Within DFT-PBEsol, orthorhombic AlSc3N4 (space group Cmmm, #65) (remark: without LO-TO splitting) is found to have a highest Γ-point phonon frequency of 692 cm^-1. Within non-SCC DFTB (tight binding), alpha-cristobalite silica (remark: without LO-TO splitting) is found to have a highest Γ-point phonon frequency of 1179 cm^-1. When SiO2 (P41212) is measured, the highest zone-centre phonon is 1196 cm⁻¹ (powder, infrared spectroscopy). Within DFT-PBE, orthorhombic AlGaInSb3 (space group Imm2, #44) (+4.5% shear strain between [010] and [100]) (remark: without LO-TO splitting) is found to have a highest Γ-point phonon frequency of 308 cm^-1. AgCdSb (space group F-43m) was studied in DFT (LDA) (remark: without LO-TO splitting), where its highest Γ-point phonon frequency equals 139 cm^-1. CuPt-ordered Ga2PAs (+2.25% biaxial strain in the (0001) plane) was studied in DFT-PBE (remark: without LO-TO splitting), where its highest Γ-point phonon frequency equals 332 cm^-1. InGaP2 (space group P3m1) (+2.4% biaxial strain in the (0001) plane) was studied in PET-MAD-S 1.6 (machine-learned potential) (remark: without LO-TO splitting), where its highest Γ-point phonon frequency equals 343 cm^-1. When unstrained InGaP2 (alloy, F-43m) is measured, the highest zone-centre phonon is 372 cm⁻¹ (infrared transmission). CdSiMoO6 (space group P312) was studied in BLYP (remark: without LO-TO splitting), where its highest Γ-point phonon frequency equals 749 cm^-1. monoclinic Cd4SSeTe2 (space group Pm, #6) (+1.5% biaxial strain in the (001) plane) was studied in PET-OMat-S (machine-learned potential) (remark: without LO-TO splitting), where its highest Γ-point phonon frequency equals 234 cm^-1. Within DFT-r2SCAN, tetragonal HgCu2Ni (space group P4/mmm, #123) (remark: without LO-TO splitting) is found to have a highest Γ-point phonon frequency of 217 cm^-1. Within DFT-PBE, orthorhombic PdNa2As2 (space group Cmcm, #63) (remark: without LO-TO splitting) is found to have a highest Γ-point phonon frequency of 275 cm^-1. Within PET-OMat-S (machine-learned potential), Cd2AsBr (space group P-6m2) (remark: without LO-TO splitting) is found to have a highest Γ-point phonon frequency of 136 cm^-1. Within DFT-PBEsol, MoSi2-type AlAu2 (-3% uniaxial strain along [001]) (remark: without LO-TO splitting) is found to have a highest Γ-point phonon frequency of 201 cm^-1. Within PET-MAD-S 1.6+D3(BJ) (machine-learned potential), tetragonal CuNaSe (space group P4/nmm, #129) (remark: without LO-TO splitting) is found to have a highest Γ-point phonon frequency of 198 cm^-1. Within DFT-r2SCAN, orthorhombic TiGeO4 (space group Cmmm, #65) (on the lattice of SnGeO4) (remark: without LO-TO splitting) is found to have a highest Γ-point phonon frequency of 738 cm^-1. beta-GaS (space group P63/mmc) (-0.75% biaxial strain in the (0001) plane) was studied in MACE-MPA-0+D3(BJ) (machine-learned potential) (remark: without LO-TO splitting), where its highest Γ-point phonon frequency equals 362 cm^-1. As measured, unstrained GaS (layered hexagonal, P63/mmc) has a highest zone-centre phonon of 359 cm⁻¹ (Raman spectroscopy). Within DFT-r2SCAN, MoSi2-type Al2Os (+1.6% biaxial strain in the (001) plane, other dimensions held) (remark: without LO-TO splitting) is found to have a highest Γ-point phonon frequency of 460 cm^-1. Within MACE-MPA-0 (machine-learned potential), orthorhombic Sn3Ge3Si4 (space group Imm2, #44) (remark: without LO-TO splitting) is found to have a highest Γ-point phonon frequency of 356 cm^-1. Within PET-OMAD-S (machine-learned potential), monoclinic Au8HfSrSb4 (space group C2/m, #12) (remark: without LO-TO splitting) is found to have a highest Γ-point phonon frequency of 152 cm^-1. Within DFT-PBEsol, LaBiAl2O6 (space group I-42m) (remark: without LO-TO splitting) is found to have a highest Γ-point phonon frequency of 741 cm^-1. Within PET-OMat-S (machine-learned potential), trigonal Mg2STe (space group P3m1, #156) (remark: without LO-TO splitting) is found to have a highest Γ-point phonon frequency of 333 cm^-1. Within DFT-PBE, rock-salt barium telluride (+1.2% uniaxial strain along [001]) (remark: without LO-TO splitting) is found to have a highest Γ-point phonon frequency of 90 cm^-1. Within DFT-PBEsol, a nanosheet of TiSe2 (titanium diselenide) (remark: without LO-TO splitting) is found to have a highest Γ-point phonon frequency of 309 cm^-1. Within DFT-PBEsol, cubic NaCl (sodium chloride) (space group Fm-3m, #225) (on the lattice of NaBr) (remark: without LO-TO splitting) is found to have a highest Γ-point phonon frequency of 95 cm^-1. Experimentally, unstrained NaCl (cubic, Fm-3m) has a zone-centre TO phonon of 164 cm⁻¹. Within DFT (LDA), trigonal CuAlTe2 (copper aluminum ditelluride) (space group P3m1, #156) (at 6 GPa) (remark: without LO-TO splitting) is found to have a highest Γ-point phonon frequency of 392 cm^-1. Within DFT-PBE, orthorhombic CuAl (space group Pmmn, #59) (+3.6% biaxial strain in the (010) plane, other dimensions held) (remark: without LO-TO splitting) is found to have a highest Γ-point phonon frequency of 289 cm^-1. trigonal MoHfCO (space group P3m1, #156) was studied in PET-OMAD-S (machine-learned potential) (remark: without LO-TO splitting), where its highest Γ-point phonon frequency equals 708 cm^-1. trigonal InSbNAs (space group P3m1, #156) was studied in DFT (LDA) (remark: without LO-TO splitting), where its highest Γ-point phonon frequency equals 463 cm^-1. HfTaC2 (space group R-3m) was studied in vdW-DF-cx (remark: without LO-TO splitting), where its highest Γ-point phonon frequency equals 713 cm^-1. rhombohedral GeSi3 (space group R3m, #160) (+2.4% biaxial strain in the (0001) plane) was studied in DFT-PBEsol (remark: without LO-TO splitting), where its highest Γ-point phonon frequency equals 473 cm^-1. As measured, Si0.75Ge0.25 (diamond-type random alloy, Fd-3m) has a highest zone-centre phonon of 502 cm⁻¹ (film, 300 K, Raman scattering). HfZrN2 (space group C2) was studied in SevenNet-0 (machine-learned potential) (remark: without LO-TO splitting), where its highest Γ-point phonon frequency equals 499 cm^-1. tetragonal NbHfO4 (space group P-4m2, #115) was studied in MACE-MPA-0 (machine-learned potential) (remark: without LO-TO splitting), where its highest Γ-point phonon frequency equals 603 cm^-1. Within MACE-MPA-0 (machine-learned potential), rhombohedral PtCo2Fe2 (space group R3m, #160) (remark: without LO-TO splitting) is found to have a highest Γ-point phonon frequency of 229 cm^-1.